LuCoBN (P4/nmm) | MACE-MPA-0 (machine-learned potential) | mean atomic volume: 10.6 A^3/atom
Ta3Ti2CN4 (P-6m2) | SCAN | formation energy per atom: -1.17 eV/atom
ordered AlP0.8Sb0.2 (I-4, no. 82) | PET-MAD-S 1.6 (machine-learned potential) | B0: 71 GPa
full-Heusler Co2FeAl, -1.5% axial strain in the [111] direction | LDA | net magnetic moment μ: 1.21 μB/atom [observed: unstrained Co2FeAl (Fm-3m): saturation moment per atom = 1.32 μB (low temperature compared to Tc, SQUID magnetometry)]
Sc6ZnHg2Al3 (Cmmm) | PET-OMAD-S (machine-learned potential) | B0: 76 GPa
SnPtS2Te2 (P2/m, no. 10) | LDA (remark: doubtful: it relaxed to a cell whose proportions differ from the given one's by over 8%) | density of states N(E) averaged over approximately EF ± 0.2 eV: 0.288 states/eV per atom
zircon-type lutetium phosphate (I41/amd, no. 141), P = 6 GPa | r2SCAN (remark: without LO-TO splitting) | ω_max(Γ): 1100 cm^-1 [observed: LuPO4 (I41/amd) at ambient pressure: highest zone-centre phonon = 1069 cm⁻¹ (single crystal, polarized micro-Raman at room temperature)]
Sc2Ge2S7 (C2/m) | PBEsol | effective mass of electrons: 0.24 m0
Pd2AuCu3 (P4/mmm, no. 123) | MACE-MPA-0 (machine-learned potential) | formation energy per atom: -0.11 eV/atom
SrPt3Ag2 (P6/mmm) | PBEsol | mean atomic volume: 19.1 A^3/atom
NiCr (Pmma, no. 51) | BEEF-vdW | lowest optical phonon frequency at Γ (imaginary shown as negative): 114.5 cm^-1
Ca2Sc2O5 (C2/m, no. 12) | r2SCAN | total (electronic + ionic) dielectric constant: 15.6
ordered Al2Te0.5S2.5 (P1, no. 1) | r2SCAN | direction-averaged optical dielectric constant: 5.069 | directionally averaged long-wavelength refractive index: 2.251
Ga2AlBSb4 (P-42m) | LDA | lowest optical phonon frequency at Γ (imaginary shown as negative): 55.20 cm^-1
Y2Mn2CoRuGe4 (C222, no. 21) | r2SCAN | formation energy per atom: -0.63 eV/atom
ordered Cd0.5Hg0.5S (P-4m2, no. 115), (4,4) superlattice | Stillinger-Weber (force field) | mean atomic volume: 25.0 A^3/atom